First-principles data

With r2SCAN, we obtain for Ta₂W₅(0001) (R3̄m) an E_surf of 3.7 J/m2.
With r2SCAN, we obtain for InP₃O₉ (Cc) (remark: without LO-TO splitting) a highest optical phonon frequency at Γ of 1328 cm-1.
Calculations on TbCu2In (Fm-3m) with r²SCAN+rVV10 yield a volume of 18 Å³ per atom. Experimentally, TbCu2In (Fm-3m) has a volume of 18.10 Å³/atom (diffraction).
Calculations on Cd₅Ga₂Se₈ (I4̄m2) with AMSET without the carriers' screening of phonons (r²SCAN's bands fitted to HSE06's, with spin-orbit coupling) yield an electron mobility at 600 K (AMSET) of 104 cm²/(V s), an AMSET power factor at 600 K and optimal electron doping of 3.6 μW/(cm K²), an AMSET thermopower at n = 10¹⁹ cm⁻³ and T = 600 K of -161 μV K⁻¹, a ZT at optimal n-type doping (T = 600 K, assumed κL) of 0.18, an electron drift mobility along the second-best axis at T = 600 K from AMSET of 109 cm²/(V s) and a 1/τ_POP (electrons, pure crystal, 600 K) of 103.8 per ps.
Calculations on ScZrRhSi2 (C2/m) with r2SCAN yield a principal plasma energy ratio ħω_p,mid/ħω_p,max of 0.92, a solar-weighted absorptance of a planar surface of 49 %, a light transmittance τv of a layer of thickness 10 nm under daylight illumination of 25 %, a Q_LSP (−ε′/ε″) at 633 nm of 0.00, a reflectance R at λ = 633 nm of 51 % and a ΔR between polarizations at 633 nm of 3 points.
Calculations on the (310) surface of Cr2B (I4/mcm) (no spin) with r2SCAN yield an E_vac − EF of 4.7 eV. In experiments on Cr2B (phase not stated), the work function is 2.46 eV (thermionic emission).
With r²SCAN with spin-orbit coupling, we obtain for ZnAlSbTe (R3m) a ΔSO (r2SCAN+SOC) of 0.692 eV, a spin splitting at the top of the valence band with the r2SCAN meta-GGA of 0.000 meV, a linear spin-splitting coefficient at the valence band maximum (r2SCAN) of 0.01 eV Å, a relative weight of the Rashba component in the r2SCAN valence-band-edge spin texture of 0.00 % and a CB-edge spin splitting Δc from r2SCAN of 0.000 meV.
Calculations on Hf₂Si(312) (I4/mcm) with r2SCAN yield an E_surf of 2.3 J/m2.
Calculations on La₂Al₂Ge₃ (R3̄m) (spin-orbit: if heavy) with anisotropic Eliashberg theory in r²SCAN yield an anisotropic Eliashberg Tc (r2SCAN, with any spin-orbit correction) of 0.0 K.
Calculations on Na3LiTeO5 (P-1) with r2SCAN yield a formation energy per atom of -1.8 eV atom⁻¹.
With r2SCAN, we obtain for Mg₂ZnAl₃ (R3̄m) a volume of 18 Å³ per atom.
With PBEsol, we obtain for Pd₄Au₃ (Immm) a net magnetic moment μ of 0.0 μB per atom.
With r²SCAN0, we obtain for monoclinic La₂SiO₅ a theoretical minimum direct band gap of 7.35 eV, a ρ_calc of 5.52 g cm⁻³ and an energy relative to the most stable decomposition products of -39 meV per atom.
Calculations on KGd₂CuS₄ (Cmcm) with r2SCAN yield a net magnetic moment μ of 0.0 μB per atom.
Calculations on LiCuIn2Te4 (I-4) (temperature: 300, mass of: Li, mass: 63.5) with Boltzmann equation in r²SCAN+rVV10, with Li's mass set to 63.5 yield a κl,avg (300 K, BTE, r2SCAN, mass of one element modified) of 4.20 W/(m·K), a lattice thermal conductivity along the most conductive direction at room temperature (BTE, r2SCAN, atomic mass of one element changed) of 4.27 W/(m·K), a smallest principal component of the lattice thermal conductivity tensor at room temperature from the Boltzmann transport equation with r²SCAN and a modified mass for one element of 4.16 W/(m·K), a κ_lat anisotropy ratio (max/min) at room temperature from the r2SCAN phonon BTE with mass substitution on a single element of 1.03, a direction-averaged κL at room temperature without isotope scattering (r2SCAN phonon BTE, modified atomic mass for one element) of 4.25 W/(m·K) and an average frequency-normalised phonon broadening at room temperature from Boltzmann transport in r2SCAN with a modified mass for one element of 1.54 %.
Calculations on NaFe₂Mo₂O₈(OH)·H₂O (Cm) with r2SCAN yield a shear modulus of elasticity of 29 GPa and an elastic modulus of 73 GPa.